Calculated properties

Within BLYP, perovskite SrGeO$_3$ is found to have a bulk modulus of 141 GPa. When SrGeO3 (Pm-3m) is measured, the bulk modulus is 194 GPa (powder X-ray diffraction in a diamond anvil cell).